First-principles data

DFT-r2SCAN gives trigonal La3MgAl2O9 [P-3m1] a volume per atom of 11.2 Å^3/atom.

DFT-r2SCAN gives rhombohedral Cs4CaZn3F12 [R-3m] a volume per atom of 17.1 Å^3/atom.

r2SCAN+rVV10 gives monoclinic KYbAsS4 [P2_1/m] a volume per atom of 25.0 Å^3/atom.

r2SCAN+rVV10 predicts that hexagonal RbLuSe2 [P6_3/mmc] has a volume per atom of 28.8 Å^3/atom. Measurements on RbLuSe2 (R-3m) find a volume of 29.06 Å³/atom (153 K, diffraction).

DFT-r2SCAN gives Sc2Ir6P [Fm-3m] a volume per atom of 15.5 Å^3/atom.

DFT-r2SCAN gives trigonal DyErO2S [P3m1] a volume per atom of 16.1 Å^3/atom.

r2SCAN+rVV10 gives NaAuScTe3 [Cmcm] a volume per atom of 27.2 Å^3/atom.

r2SCAN+rVV10 predicts that tetragonal Sr2Sb [P4/nmm] has a volume per atom of 36.7 Å^3/atom. Experimentally, Sr2Sb (I4/mmm) has a volume of 36.29 Å³/atom (diffraction).

DFT-r2SCAN gives monoclinic Rb2BeO2 [C2/m] a volume per atom of 19.9 Å^3/atom.

DFT-r2SCAN gives half-Heusler HfCoSb a volume per atom of 18.3 Å^3/atom.

DFT-r2SCAN predicts that Li2CrTiS4 [P2/m] has a volume per atom of 16.0 Å^3/atom.

DFT-r2SCAN predicts that rhombohedral Ba2Pd6ZnSi [R-3m] has a volume per atom of 21.2 Å^3/atom.

DFT-r2SCAN predicts that monoclinic Sr2PtAg [P2_1/m] has a volume per atom of 28.5 Å^3/atom.

DFT-r2SCAN predicts that Y2RhAs [Amm2] has a volume per atom of 21.9 Å^3/atom.

r2SCAN+rVV10 gives rhombohedral Ca3MgBr8 [R-3m] a volume per atom of 30.9 Å^3/atom.

DFT-r2SCAN predicts that tetragonal Ca3AuSn2 [P4/mmm] has a volume per atom of 26.5 Å^3/atom.